Simulation summary

compound & theory & mean atomic volume [Å³ per atom] & expt. \\
\hline
ilmenite-type NaMnCl$_{3}$ & r²SCAN+U+rVV10 & 22.9 & volume 23.36 Å³/atom (diffraction) \\